r²SCAN+SOC run on cubic Laves phase HfZn2 finished: volume = 16.1 Å³ per atom; vs measured: volume 16.34 Å³/atom (diffraction)